DFT results

At the HLE17 level, α-quartz silica (P3₂21) (+3.6% shear deformation between [112̄0] and [0001]) shows an energy at which optical absorption first reaches 10 per micrometre of 8.916 eV, a reflectivity at 589 nm of 3.632 %, an index of refraction n for 589 nm light of 1.471, an extinction coefficient κ (λ = 589 nm) of 0.000, an index of refraction n for 193 nm light of 1.573 and an extinction coefficient κ (λ = 193 nm) of 0.000. When unstrained SiO2 (quartz, P3121) is measured, the refractive index is 1.5418 (at 656.3 nm, 293 K).
At the r2SCAN meta-GGA level, Hg₃Zn₂S₅ (I4̄m2) shows an energy at which optical absorption first reaches 10 per micrometre of 2.257 eV, a reflectivity at 589 nm of 24.45 %, an index of refraction n for 589 nm light of 2.901, an extinction coefficient κ (λ = 589 nm) of 0.376, an index of refraction n for 193 nm light of 2.431 and an extinction coefficient κ (λ = 193 nm) of 1.840.
At the GGA-PBEsol level, pyrochlore Lu₂Pt₂O₇ (biaxial ε∥ = -3.6%, (111) plane) shows an energy at which optical absorption first reaches 10 per micrometre of 2.833 eV, an index of refraction n for 589 nm light of 3.099, an extinction coefficient κ (λ = 589 nm) of 0.102, an index of refraction n for 193 nm light of 2.100 and an extinction coefficient κ (λ = 193 nm) of 1.380.
According to HSE06 hybrid DFT, rock-salt SnTe (Fm-3m) (+1.5% uniaxial strain along [111], other dimensions held) has an energy at which optical absorption first reaches 10 per micrometre of 0.889 eV, a reflectivity at 589 nm of 76.15 %, an index of refraction n for 589 nm light of 3.966, an extinction coefficient κ (λ = 589 nm) of 6.469, an index of refraction n for 193 nm light of 1.495 and an extinction coefficient κ (λ = 193 nm) of 1.387. Experiment gives unstrained SnTe (Fm-3m) a refractive index of 6.5 (at 1000 nm, 298 K).
According to GGA-PBEsol, Pb₂SnHf₃O₉ (Cmmm) has an energy at which optical absorption first reaches 10 per micrometre of 3.079 eV, a reflectivity at 589 nm of 25.27 %, an index of refraction n for 589 nm light of 3.021, an extinction coefficient κ (λ = 589 nm) of 0.049 and an extinction coefficient κ (λ = 193 nm) of 2.130.
According to HSE06 hybrid DFT, Ba2Ga2O5 (Imma) has an energy at which optical absorption first reaches 10 per micrometre of 4.602 eV, a reflectivity at 589 nm of 11.50 %, an index of refraction n for 589 nm light of 2.026, an extinction coefficient κ (λ = 589 nm) of 0.000, an index of refraction n for 193 nm light of 2.271 and an extinction coefficient κ (λ = 193 nm) of 0.441.
At the r2SCAN meta-GGA level, ZnIn₂S₂TeSe (P1) shows an energy at which optical absorption first reaches 10 per micrometre of 2.554 eV, a reflectivity at 589 nm of 24.93 %, an index of refraction n for 589 nm light of 2.984, an extinction coefficient κ (λ = 589 nm) of 0.163, an index of refraction n for 193 nm light of 1.954 and an extinction coefficient κ (λ = 193 nm) of 1.940.
According to r2SCAN-L, Ga₇P₂As₃Sb₂ (Cm) has an energy at which optical absorption first reaches 10 per micrometre of 1.900 eV, a reflectivity at 589 nm of 42.41 %, an index of refraction n for 589 nm light of 4.500, an extinction coefficient κ (λ = 589 nm) of 1.003, an index of refraction n for 193 nm light of 1.053 and an extinction coefficient κ (λ = 193 nm) of 2.530.
At the HSE06 hybrid DFT level, Y₂ScTiO₆ (R3̄) shows an energy at which optical absorption first reaches 10 per micrometre of 2.532 eV, a reflectivity at 589 nm of 15.14 %, an index of refraction n for 589 nm light of 2.274, an extinction coefficient κ (λ = 589 nm) of 0.000, an index of refraction n for 193 nm light of 2.590 and an extinction coefficient κ (λ = 193 nm) of 0.133.
At the GGA-PBEsol level, lithium arsenate (Li₃AsO₄) (P4̄3n) shows an energy at which optical absorption first reaches 10 per micrometre of 4.736 eV, a reflectivity at 589 nm of 8.976 %, an index of refraction n for 589 nm light of 1.855, an extinction coefficient κ (λ = 589 nm) of 0.000, an index of refraction n for 193 nm light of 1.953 and an extinction coefficient κ (λ = 193 nm) of 0.771.
According to HSE06 hybrid DFT, RbScGaF₇ (Immm) has an energy at which optical absorption first reaches 10 per micrometre of 8.813 eV, a reflectivity at 589 nm of 3.736 %, an index of refraction n for 589 nm light of 1.479, an extinction coefficient κ (λ = 589 nm) of 0.000, an index of refraction n for 193 nm light of 1.588 and an extinction coefficient κ (λ = 193 nm) of 0.000.
At the B3PW91 level, vanadium pentasulfide (V₂S₅) (Pmmn) shows an energy at which optical absorption first reaches 10 per micrometre of 1.934 eV, a reflectivity at 589 nm of 40.03 %, an index of refraction n for 589 nm light of 4.045, an extinction coefficient κ (λ = 589 nm) of 1.236, an index of refraction n for 193 nm light of 1.288 and an extinction coefficient κ (λ = 193 nm) of 1.783.
At the TASK level, Mg2HgZnS4 (Cm) (+3% biaxial strain in the (010) plane) shows an energy at which optical absorption first reaches 10 per micrometre of 3.251 eV, a reflectivity at 589 nm of 14.90 %, an index of refraction n for 589 nm light of 2.257, an extinction coefficient κ (λ = 589 nm) of 0.001, an index of refraction n for 193 nm light of 2.430 and an extinction coefficient κ (λ = 193 nm) of 0.562.
At the HSE06 hybrid DFT level, CuPN2 (I-42d) (-2.4% uniaxial strain along [001]) shows an energy at which optical absorption first reaches 10 per micrometre of 4.861 eV, a reflectivity at 589 nm of 14.63 %, an index of refraction n for 589 nm light of 2.239, an extinction coefficient κ (λ = 589 nm) of 0.000, an index of refraction n for 193 nm light of 2.586 and an extinction coefficient κ (λ = 193 nm) of 0.764.
At the GW (G₀W₀@PBE) level, Ca₂AgCuS₂F₂ (P4̄m2) shows an energy at which optical absorption first reaches 10 per micrometre of 3.927 eV, a reflectivity at 589 nm of 17.68 %, an index of refraction n for 589 nm light of 2.451, an extinction coefficient κ (λ = 589 nm) of 0.009, an index of refraction n for 193 nm light of 2.060 and an extinction coefficient κ (λ = 193 nm) of 1.661.
At the TASK level, In₃GaAl₂As₆ (Cm) shows an energy at which optical absorption first reaches 10 per micrometre of 2.625 eV, a reflectivity at 589 nm of 28.23 %, an index of refraction n for 589 nm light of 3.257, an extinction coefficient κ (λ = 589 nm) of 0.179, an index of refraction n for 193 nm light of 1.994 and an extinction coefficient κ (λ = 193 nm) of 2.290.
At the DD-RSH-CAM level, Pb2HfTiO6 (P4/mmm) shows an energy at which optical absorption first reaches 10 per micrometre of 4.652 eV, a reflectivity at 589 nm of 17.59 %, an index of refraction n for 589 nm light of 2.445, an extinction coefficient κ (λ = 589 nm) of 0.000, an index of refraction n for 193 nm light of 2.871 and an extinction coefficient κ (λ = 193 nm) of 1.266.
At the r2SCAN meta-GGA level, CsKCa₂Bi₂ (P4mm) shows an energy at which optical absorption first reaches 10 per micrometre of 2.218 eV, a reflectivity at 589 nm of 29.85 %, an index of refraction n for 589 nm light of 3.377, an extinction coefficient κ (λ = 589 nm) of 0.312, an index of refraction n for 193 nm light of 0.897 and an extinction coefficient κ (λ = 193 nm) of 1.189.
At the HSE06 hybrid DFT level, LiAgAl₂Sn₂Se₈ (Imm2) (uniaxial strain ε = +1% along [001]) shows an energy at which optical absorption first reaches 10 per micrometre of 2.811 eV, a reflectivity at 589 nm of 24.18 %, an index of refraction n for 589 nm light of 2.877, an extinction coefficient κ (λ = 589 nm) of 0.384, an index of refraction n for 193 nm light of 2.274 and an extinction coefficient κ (λ = 193 nm) of 2.390.
According to TM, Sc₆TeO₁₂ (R3̄) (at 8 GPa) has an energy at which optical absorption first reaches 10 per micrometre of 4.965 eV, a reflectivity at 589 nm of 14.24 %, an index of refraction n for 589 nm light of 2.212, an extinction coefficient κ (λ = 589 nm) of 0.000, an index of refraction n for 193 nm light of 2.820 and an extinction coefficient κ (λ = 193 nm) of 1.138.
According to revTPSS, Cs₅AuO₂Te (P4/mmm) (uniaxial strain ε = +1.5% along [001]) has an energy at which optical absorption first reaches 10 per micrometre of 2.804 eV, a reflectivity at 589 nm of 13.71 %, an index of refraction n for 589 nm light of 2.175, an extinction coefficient κ (λ = 589 nm) of 0.052, an index of refraction n for 193 nm light of 1.438 and an extinction coefficient κ (λ = 193 nm) of 0.966.
At the HSE06 hybrid DFT level, GaAl₂N₃ (Imm2) shows an energy at which optical absorption first reaches 10 per micrometre of 5.487 eV, a reflectivity at 589 nm of 12.62 %, an index of refraction n for 589 nm light of 2.102, an extinction coefficient κ (λ = 589 nm) of 0.000, an index of refraction n for 193 nm light of 2.640 and an extinction coefficient κ (λ = 193 nm) of 0.271. Experimentally, GaAl2N3 (alloy, P63mc) has a refractive index of 2.174 (film, in the basal plane, prism coupling at 632.8 nm).
At the MN12-SX level, antifluorite Mg2Ge (Fm-3m) shows an energy at which optical absorption first reaches 10 per micrometre of 1.755 eV, a reflectivity at 589 nm of 52.10 %, an index of refraction n for 589 nm light of 5.806, an extinction coefficient κ (λ = 589 nm) of 1.471, an index of refraction n for 193 nm light of 0.472 and an extinction coefficient κ (λ = 193 nm) of 1.979. Measurements on Mg2Ge (Fm-3m) find a refractive index of 3.9 (at 550 nm, approximate value).
According to mBJ, Al₅Ga₃N₈ (C222) has an energy at which optical absorption first reaches 10 per micrometre of 5.846 eV, a reflectivity at 589 nm of 14.91 %, an index of refraction n for 589 nm light of 2.258, an extinction coefficient κ (λ = 589 nm) of 0.000, an index of refraction n for 193 nm light of 2.953 and an extinction coefficient κ (λ = 193 nm) of 0.219.